La4C2S (space group R-3m) | r²SCAN+rVV10 | formation energy -0.86 eV per atom
Ca2Co12P7 (space group P-6) | r²SCAN | formation energy -0.63 eV per atom
NiAl0.5Zn0.5 (space group Pm-3m), random substitutional alloy | r²SCAN | formation energy -0.46 eV per atom
W0.75Cr0.25Te2 (space group P6_3/mmc), random substitutional alloy | r²SCAN+rVV10 | formation energy -0.09 eV per atom
brannerite-type magnesium metavanadate (space group C2/m) | r²SCAN | formation energy -2.66 eV per atom; vs measured: formation enthalpy -2200 kJ/mol (298 K, Kubaschewski's thermochemical tables)
Cu2RhCl6 (space group P-1) | r²SCAN+rVV10 | formation energy -0.79 eV per atom
CuIn0.125B0.875S2 (space group I-42d), random substitutional alloy | r²SCAN | formation energy -0.43 eV per atom
V0.25Sc0.75B2 (space group P6/mmm), random substitutional alloy | r²SCAN | formation energy -0.87 eV per atom
Sr2Ge2Se5 (space group P21/c) | r²SCAN+rVV10 | formation energy -1.25 eV per atom
InTaCl6 (space group R-3m) | r²SCAN+rVV10 | formation energy -1.50 eV per atom
Ba3V0.5Nb1.5O8 (space group R-3m), random alloy | r²SCAN | formation energy -3.16 eV per atom
YV0.125Al0.875O3 (space group Pnma), random substitutional alloy | r²SCAN+U | formation energy -3.67 eV per atom
Nb0.5Ta0.5S2 (space group P6_3/mmc), random substitutional alloy | r²SCAN+rVV10 | formation energy -1.22 eV per atom
Ta2MoSe6 (space group C2/m) | r²SCAN+rVV10 | formation energy -0.83 eV per atom
NbSiTe (space group P4/nmm) | r²SCAN+rVV10 | formation energy -0.56 eV per atom